Calculated properties

SnTiSe4 (I-4)
functional: GLLB-SC
harmonic average of the effective mass of holes over crystal directions: 0.717 m0

ordered SnS0.5Te0.25Se0.25 (Pm), under biaxial strain of -1.2% in the (001) plane
functional: DFT (LDA)
remark: doubtful: the k-points may have missed a band edge, or a crossing of bands
electron band mass: 0.39 m0

rock-salt TiN (Fm-3m), ε_[110] = -0.5%, uniaxial
functional: MEAM (force field)
lowest optical phonon frequency at Γ (imaginary shown as negative): 540.8 cm⁻¹

Ti3SrBa2O9 (Amm2), ε_[100] = -2.25%, uniaxial
functional: DFT-r2SCAN
E_strain: 4.909 meV/atom
uniaxial normal stress (compression negative): -5.448 GPa

ordered Hf0.4Ti0.6N (I4/mmm), ε = +2.25% along [100], all other strain components zero
functional: DFT-PBEsol
mean nearest-neighbour (NN) spacing: 2.104 Å
minimum first-shell distance around Ti: 2.034 Å
d_max from Ti to its first coordination shell: 2.243 Å

In2Zn3 (R-3m)
functional: PET-OMat-S (machine-learned potential)
volume: 21.4 Å3/atom

Ti3WCN3 (P3m1), ε_[11-20] = +1.5%, uniaxial
functional: GFN1-xTB (tight binding)
volume: 9.8 Å3/atom

SnGeSi2O8 (Immm), +1% uniaxial strain along [100]
functional: DFT-PBEsol
volume: 9.3 Å3/atom

SnNbTe4 (P3m1), under biaxial strain of +0.75% in the (0001) plane
functional: revPBE
DOS within ~0.2 eV of EF: 0.815 states/eV per atom

TaMoP2Cl2 (P-6m2)
functional: r2SCAN+rVV10
remark: doubtful: it includes the strain energy of another functional's geometry
formation enthalpy: -0.49 eV/atom

PbCdPCl (P3m1)
functional: PET-OMat-S (machine-learned potential)
remark: doubtful: it includes the strain energy of another functional's geometry
formation enthalpy: -0.21 eV/atom

ZrS2 (P-3m1), under biaxial strain of -1.5% in the (0001) plane
functional: PET-OMat-S+D3(BJ) (machine-learned potential)
volume: 21.3 Å3/atom

CdPd2Pt (C2/m)
functional: DFT-PBEsol
cell length a: 9.184 Å
unit-cell edge length b: 2.834 Å
unit cell dimension c: 4.878 Å
mass density: 13.84 g/cm^3
mean nearest-neighbour (NN) spacing: 2.767 Å
cell angle beta (conventional cell): 100.3 °

cubic perovskite MgCsF3
functional: DFT-r2SCAN
volume: 14.8 Å3/atom

TiWO5 (Amm2)
functional: DFT-r2SCAN
remark: doubtful
DOS within ~0.2 eV of EF: 0.054 states/eV per atom

W4N3 (I4/mmm), at 4 GPa
functional: DFT-r2SCAN
ΔV/V0: -1.111 %

ordered Ga0.75Al0.25As (P1), Cm chemical order, 42% hetero-pairs
functional: GFN1-xTB (tight binding)
volume: 23.4 Å3/atom

ordered Cd0.5Zn0.5S (P3m1)
functional: PET-OMAD-S (machine-learned potential)
B0: 66 GPa

In2GaN3 (P3m1), with the lattice vectors of GaY2N3
functional: RPBE
calculated band gap: 0.00 eV

CoO (R3m), under biaxial strain of -3% in the (0001) plane
functional: MACE-MPA-0 (machine-learned potential)
remark: doubtful
E_strain: 17.66 meV/atom
⟨σ∥⟩ (tension positive): -7.551 GPa

W2NbCrN4 (P3m1), -1% biaxial strain in the (0001) plane
functional: DFT-r2SCAN
remark: doubtful
E_strain: 4.668 meV/atom

MgSiN2 (R3m), on the lattice of MgGeN2
functional: DFT-PBEsol
mean nearest-neighbour (NN) spacing: 1.826 Å
average Si-site bond length (first coordination sphere): 1.661 Å

ordered GaTe0.5Se0.5 (Pbcm)
functional: DFT-PBE
mass density: 5.431 g/cm^3
mean nearest-neighbour (NN) spacing: 2.718 Å
cell length a: 7.994 Å
unit-cell edge length b: 8.101 Å
unit cell dimension c: 6.534 Å

GaScS3 (P3m1)
functional: PBE+D3(BJ)
ε(0): 12.1

Nb4Se3 (R-3m)
functional: DFT (LDA)
calculated band gap: 0.00 eV

wurtzite CdO, under biaxial strain of +1% in the (11-20) plane
functional: DFT-PBEsol
volume: 16.4 Å3/atom
measured: unstrained CdO (Fm-3m): volume 12.95 Å³/atom (diffraction)

PbSnO3 (Amm2)
functional: GW (G₀W₀@PBE)
calculated smallest direct gap: 3.020 eV
measured: PbSnO3 (Fd-3m): band gap 2.8 eV (powder, UV-vis diffuse reflectance)

MgZnO2 (Cm), +0.75% biaxial strain in the (001) plane
functional: rigid-ion Morse (force field)
E_strain: 0.628 meV/atom
⟨σ∥⟩ (tension positive): 1.122 GPa

W3Se5S, sheet, +2% biaxial strain in its plane
functional: revPBE
remark: doubtful
electron affinity χ: 3.77 eV

MoTiSi (P-62m)
functional: DFT-PBEsol
volume: 14.7 Å3/atom

GaInSe2Te (Cm)
functional: rev-vdW-DF2
mass density: 5.986 g/cm^3
mean nearest-neighbour (NN) spacing: 2.662 Å
cell length a: 19.39 Å
unit-cell edge length b: 3.869 Å
unit cell dimension c: 7.036 Å
cell angle beta (conventional cell): 98.73 °

ordered Cd0.75Hg0.25S (Cmmm)
functional: DFT-PBEsol
formation enthalpy: -0.41 eV/atom